Calculated properties

BaTaO3 (space group Pm-3m)
functional: DFT-PBEsol
crystal density: 9.018 g/cc
average distance from each atom to its closest neighbor: 2.204 angstrom
cell parameter a: 4.070 angstrom
average Ta-site bond length (6 nearest neighbors): 2.035 angstrom

Mo2CoNi (space group Pmmm)
functional: DFT-PBEsol
crystal density: 10.19 g/cc
average distance from each atom to its closest neighbor: 2.587 angstrom
cell parameter a: 2.617 angstrom
b lattice parameter: 3.694 angstrom
cell length c: 5.216 angstrom
average Mo-site bond length (12 nearest neighbors): 2.613 angstrom

WSeO6 (space group P4/mmm)
functional: DFT-PBE
crystal density: 5.504 g/cc
average distance from each atom to its closest neighbor: 1.882 angstrom
cell parameter a: 3.796 angstrom
cell length c: 7.512 angstrom
average Se-site bond length (6 nearest neighbors): 1.883 angstrom

AgBiF4 (space group R-3m)
functional: DFT (LDA)
crystal density: 7.482 g/cc
average distance from each atom to its closest neighbor: 2.322 angstrom
cell parameter a: 4.033 angstrom
cell length c: 18.57 angstrom
average Ag-site bond length (8 nearest neighbors): 2.509 angstrom

AlGa5N6 (space group P-6m2)
functional: PBE+D3(BJ)
crystal density: 4.143 g/cc
average distance from each atom to its closest neighbor: 1.840 angstrom
cell parameter a: 3.187 angstrom
average Ga-site bond length (3 nearest neighbors): 1.840 angstrom

W6PtAl (space group P-4m2)
functional: DFT-PBEsol
crystal density: 17.86 g/cc
average distance from each atom to its closest neighbor: 2.550 angstrom
cell parameter a: 4.974 angstrom
cell length c: 9.961 angstrom
average W-site bond length (14 nearest neighbors): 2.891 angstrom

PbSi3 (space group P-4m2)
functional: DFT-PBEsol
crystal density: 5.013 g/cc
average distance from each atom to its closest neighbor: 2.452 angstrom
cell parameter a: 4.061 angstrom
cell length c: 5.855 angstrom
average Pb-site bond length (4 nearest neighbors): 2.619 angstrom

cubic magnesium dioxide
functional: DFT-PBE
crystal density: 3.190 g/cc
average distance from each atom to its closest neighbor: 1.702 angstrom
cell parameter a: 4.894 angstrom
closest interatomic contact involving magnesium: 2.105 angstrom
expt.: density = 3.3 g/cm³; MgO2 (Pa-3): a = 4.839 Å (nanostructure, powder XRD matched to a JCPDF card)

HfZrSi2O8 (space group I-4)
functional: DFT-PBE
crystal density: 6.297 g/cc
average distance from each atom to its closest neighbor: 1.746 angstrom
cell parameter a: 4.759 angstrom
cell length c: 10.57 angstrom
average Si-site bond length (4 nearest neighbors): 1.667 angstrom

CaCu5-type SrCu5
functional: DFT-PBEsol
crystal density: 7.291 g/cc
average distance from each atom to its closest neighbor: 2.573 angstrom
cell parameter a: 5.169 angstrom
cell length c: 3.990 angstrom
average Cu-site bond length (first coordination sphere): 2.522 angstrom
expt.: a = 5.261, c = 4.058 Å (diffraction)

InAuSe (space group P4/mmm)
functional: DFT-PBE
crystal density: 7.479 g/cc
average distance from each atom to its closest neighbor: 2.796 angstrom
cell parameter a: 3.744 angstrom
average Au-site bond length (4 nearest neighbors): 2.647 angstrom

ZnSiN2 (space group R3m)
functional: DFT-PBEsol
crystal density: 4.818 g/cc
average distance from each atom to its closest neighbor: 1.781 angstrom
cell parameter a: 3.061 angstrom
cell length c: 15.47 angstrom
average Si-site bond length (4 nearest neighbors): 1.824 angstrom

PbSi2S (space group Cm), at 3 gigapascals
functional: rev-vdW-DF2
crystal density: 5.830 g/cc
average distance from each atom to its closest neighbor: 2.406 angstrom
shortest Si–X distance (X in the first shell): 2.170 angstrom
maximum first-shell bond length around silicon: 3.230 angstrom
change in cell volume: -14.92 %

MoTiS4 (space group Cmmm)
functional: DFT (r2SCAN)
crystal density: 3.949 g/cc
average distance from each atom to its closest neighbor: 2.369 angstrom
cell parameter a: 8.229 angstrom
b lattice parameter: 8.374 angstrom
cell length c: 3.320 angstrom
average Ti-site bond length (6 nearest neighbors): 2.403 angstrom

bct carbon (space group I4/mmm)
functional: DFT (LDA)
crystal density: 3.427 g/cc
average distance from each atom to its closest neighbor: 1.507 angstrom
cell parameter a: 4.329 angstrom
cell length c: 2.484 angstrom
average C-site bond length (4 nearest neighbors): 1.534 angstrom
expt.: C (hexagonal diamond (lonsdaleite, 2H), P63/mmc): density = 3.52 g/cm³ (theoretical density from lattice constants)

ZrSi5N8 (space group Pm)
functional: DFT-PBE
crystal density: 3.491 g/cc
average distance from each atom to its closest neighbor: 1.761 angstrom
cell parameter a: 7.830 angstrom
b lattice parameter: 3.004 angstrom
cell length c: 7.881 angstrom
lattice angle β of the conventional cell: 118.1 °

B2 TiRu (space group Pm-3m)
functional: DFT-PBE
crystal density: 8.452 g/cc
average distance from each atom to its closest neighbor: 2.669 angstrom
cell parameter a: 3.082 angstrom
average Ti-site bond length (8 nearest neighbors): 2.669 angstrom
expt.: a = 3.06 Å

wurtzite InSb (space group P63mc)
functional: DFT-PBE
crystal density: 5.379 g/cc
average distance from each atom to its closest neighbor: 2.871 angstrom
cell parameter a: 4.680 angstrom
cell length c: 7.701 angstrom
average Sb-site bond length (4 nearest neighbors): 2.873 angstrom
expt.: InSb (P63mc): a = 4.571, c = 7.522 Å (nanostructure, X-ray diffraction); InSb (cubic -43m, F-43m): density = 5770 kg/m³

HfAlN (space group Pmn21)
functional: DFT-PBEsol
crystal density: 9.365 g/cc
average distance from each atom to its closest neighbor: 2.074 angstrom
cell parameter a: 3.056 angstrom
b lattice parameter: 5.132 angstrom
cell length c: 4.963 angstrom
average Al-site bond length (3 nearest neighbors): 1.976 angstrom

ordered Sc0.5Al0.5N (space group P-6m2)
functional: DFT (LDA)
crystal density: 3.677 g/cc
average distance from each atom to its closest neighbor: 2.012 angstrom
cell parameter a: 3.485 angstrom
cell length c: 4.291 angstrom
average Sc-site bond length (5 nearest neighbors): 2.066 angstrom

Sr2Hg4CdSn (space group R-3m)
functional: DFT-PBEsol
crystal density: 9.831 g/cc
average distance from each atom to its closest neighbor: 3.143 angstrom
cell parameter a: 5.267 angstrom
cell length c: 25.49 angstrom
average Sn-site bond length (14 nearest neighbors): 3.440 angstrom

Pb8C7Ge (space group P3m1)
functional: rev-vdW-DF2
crystal density: 9.266 g/cc
average distance from each atom to its closest neighbor: 2.341 angstrom
cell parameter a: 3.797 angstrom
cell length c: 26.04 angstrom
average Pb-site bond length (first coordination sphere): 2.319 angstrom

CSi3 (space group C2/m)
functional: DFT (r2SCAN)
crystal density: 2.704 g/cc
average distance from each atom to its closest neighbor: 1.958 angstrom
cell parameter a: 11.41 angstrom
b lattice parameter: 3.420 angstrom
cell length c: 6.143 angstrom
lattice angle β of the conventional cell: 99.33 °

Al3AsSb2 (space group I-4m2)
functional: DFT-PBEsol
crystal density: 4.080 g/cc
average distance from each atom to its closest neighbor: 2.581 angstrom
cell parameter a: 4.253 angstrom
cell length c: 17.97 angstrom
average Al-site bond length (4 nearest neighbors): 2.603 angstrom